Simulation summary

8H-SiC (P6_3mc), uniaxial strain ∥ [0001]: -4.5% | LDA | volume 9.8 Å³ per atom [experimental value: unstrained SiC (8-layer polytype, P63mc): volume = 10.34 Å³/atom (diffraction)]
AuLi2Sb (F-43m), uniaxial strain ∥ [111]: +0.8% | GGA-PBEsol | volume 17.3 Å³ per atom [experimental value: unstrained AuLi2Sb (F-43m): volume = 16.71 Å³/atom (diffraction)]
Cs2O (R-3m) | GGA-PBE | volume 39.2 Å³ per atom [experimental value: volume = 33.10 Å³/atom (diffraction)]
Mo2La3N3O4 (Immm) | GGA-PBE | volume 13.8 Å³ per atom
NbV2TaSi4 (Pmmm), P = 12 GPa | PET-OMat-S (machine-learned potential) | volume 13.6 Å³ per atom
PbNiCoFe (F-43m) | GGA-PBE | volume 14.3 Å³ per atom
CrBa3AsSb2 (Cmce) | GGA-PBE | volume 37.0 Å³ per atom
ZnFe5O8 (F-43m), uniaxial strain ∥ [111]: +0.5% | MACE-MPA-0 (machine-learned potential) (remark: not the ground state) | volume 11.6 Å³ per atom
alpha-NaN3, P = 1.5 GPa | rev-vdW-DF2 | volume 13.2 Å³ per atom
Ni2FeMn (Pmmm), (100)-plane biaxial strain: +2% | MEAM (force field) | volume 11.9 Å³ per atom
GeSb2S4 (I-4m2) | optB88-vdW | volume 24.4 Å³ per atom
AlGa2InO6 (R3), 23% unlike-species pairs, R3 ordering | PET-OMAD-S (machine-learned potential) | volume 10.1 Å³ per atom
TaHfSi2 (R-3m), uniaxial strain ∥ [11-20]: +1% | PET-OMat-S (machine-learned potential) | volume 18.1 Å³ per atom
ZnMg3O4 (Pmmm) | MACE-MPA-0 (machine-learned potential) | volume 9.8 Å³ per atom
Ta2Li2P3Cl3 (Amm2) | GGA-PBE | volume 18.7 Å³ per atom
Sn2Sc2O7 (Fd-3m), P = 3 GPa | rigid-ion Morse (force field) | volume 12.0 Å³ per atom
Sn2In2Au (C2/c), uniaxial strain ∥ [001]: +2.4% | r²SCAN | volume 25.2 Å³ per atom
Re2LaSiC (Cmcm) | GGA-PBE | volume 16.6 Å³ per atom
Co3Fe5 (Im-3m) | GGA-PBEsol | volume 11.0 Å³ per atom
GaIn2P3 (I-4m2) | GGA-PBEsol | volume 23.5 Å³ per atom
Pb2HfZrO6 (I4mm), +2% biaxial strain in the (110) plane | PET-OMat-S (machine-learned potential) | volume 15.1 Å³ per atom
Ti3ZrHf2N6 (Cm), (001)-plane biaxial strain: +2% | GGA-PBEsol | volume 10.8 Å³ per atom
LuAl3O6 (R3), -0.8% uniaxial strain along [1-100] | GGA-PBE | volume 9.8 Å³ per atom
Zn2SSe (P3m1) | GGA-PBE | volume 21.8 Å³ per atom
Ba2BiNbO6 (P4/mmm), at 4 GPa | LDA | volume 15.1 Å³ per atom
triclinic V2NiO6, uniaxial strain ∥ [001]: -2% | GGA-PBEsol | volume 10.4 Å³ per atom [experimental value: unstrained V2NiO6 (P-1): volume = 10.88 Å³/atom (diffraction)]
zinc-blende SnC | r2SCAN+rVV10 | volume 16.0 Å³ per atom
Ba3Au2 (R-3), at 3 GPa | GGA-PBEsol | volume 32.4 Å³ per atom
K2SeBr6 (Fm-3m), +0.5% biaxial strain in the (001) plane | GGA-PBEsol | volume 30.9 Å³ per atom [experimental value: unstrained K2SeBr6 (Fm-3m): volume = 30.91 Å³/atom (diffraction)]
Ti2PbBaO6 (Pmm2), (010)-plane biaxial strain: +0.8% | GGA-PBEsol | volume 12.8 Å³ per atom
PdPt6Li (P4/mmm), uniaxial strain ∥ [001]: -1% | PET-OMat-S (machine-learned potential) | volume 15.0 Å³ per atom
LaBi2 (Cmce), -1% biaxial strain in the (010) plane | PET-OMat-S (machine-learned potential) | volume 33.0 Å³ per atom